Compound; Symmetry; System; Method; Remark; Result; lab value
Nb; Im-3m; (110) surface, 14.0 Å film; WC; -; N(E) within ~0.2 eV of EF 1.434 states/eV per atom; -
Cd3ZnTe3Se; Amm2; -; PET-OMAD-S+D3(BJ) (machine-learned potential); -; "VRH shear modulus G 15.07 GPa; E_Hill 41.06 GPa; frequency of the highest optical mode at Γ in the computed cell 193.6 1/cm; formation energy referenced to the Amm2 phases of Cd3ZnTe4 and Cd3ZnSe4 -0.494 meV per atom; Poisson's ratio from the Hill-averaged bulk and shear moduli 0.362; polycrystalline longitudinal sound velocity 3.414 km s⁻¹"; -
wurtzite GaN; -; (10-10)-oriented surface, film thickness 5.5 Å; r²SCAN; -; ionization potential 6.0 eV; "GaN (P63mc): ionisation energy = 7.5 eV (p-type; sum of electron affinity and band gap)"
osmium ruthenium phosphide (OsRuP4); P21/c; -; PBEsol; -; conduction-band effective mass 0.73 m0; -
Ra; -; (110)-oriented slab, ~11 Å thick; rev-vdW-DF2; -; N(E) within ~0.2 eV of EF 1.014 states/eV per atom; -
cadmium tin oxide (CdSn5O6); Pmm2; fluorine on the oxygen site (F_O) (site 1 of 4), 1 in every 12 substituted; r²SCAN+rVV10; doubtful: it includes the strain energy of another functional's geometry; ΔE_sub -0.6 eV; -
B2AsSb; R3m; (11-20) surface, 5.3 Å film; PBEsol; -; "mean nearest-neighbour (NN) spacing 2.075 Å; height difference between the highest and lowest nuclei in the film 4.088 Å; separation of the closest pair of atoms 2.007 Å"; -
vanadium niobium sulfide (VNbS4); P-6m2; cobalt on the vanadium site (Co_V), 1 in every 4 substituted; SevenNet-0 (machine-learned potential); doubtful: it includes the strain energy of another functional's geometry; ΔE_sub 2.1 eV; -
ordered NbS1.5Se0.5; P-6m2; neutral sulfur vacancy (V_S) (site 1 of 3), 36-site supercell; optB88-vdW; doubtful; N(E) within ~0.4 eV of EF 0.651 states/eV per atom; -
β-Ge3N4; -; (0001)-oriented surface, film thickness 6.2 Å; LDA; doubtful: it includes the strain energy of another functional's geometry; specific surface energy 2.2 J/m2; -
Pt2Si; P-62m; (10-10) surface, 11.2 Å film; PBEsol; -; specific surface energy 1.8 J/m2; -
tantalum hafnium titanium silicide (Ta3HfTi4Si8); Pmm2; -; PBEsol; doubtful: it includes the strain energy of another functional's geometry; heat of formation -0.5 eV per atom; -
W-Mo-Cu-Al compound WMoCuAl5; P4/mmm; cobalt on the copper site (Co_Cu), 1 in every 4 substituted; PBE; -; "N(E) within ~0.4 eV of EF 0.286 states/eV per atom; spin polarisation of the electronic states near the Fermi level -35.26 %; net spin magnetic moment per cell 2.14 μ_B; maximum local spin moment 1.656 μ_B"; -
fcc Ti; -; (110)-oriented surface, film thickness 18.6 Å; PBEsol; -; WF 3.4 eV; Ti (P63/mmc): work function = 4.33 eV (approximate)
SnGeBi4Te8; C2/m; -; rVV10; -; "lattice parameter along the a axis 28.15 Å; lattice parameter b 4.472 Å; c-axis length 7.761 Å; density ρ 6.993 g/cc; mean nearest-neighbour (NN) spacing 3.110 Å; β (conventional cell) 95.38 degrees"; -
niobium oxide (Nb2O5); Pbam; -; PBE; -; mean atomic volume 18 A^3/atom; Nb2O5 (C2/c): volume = 11.91 Å³/atom (diffraction)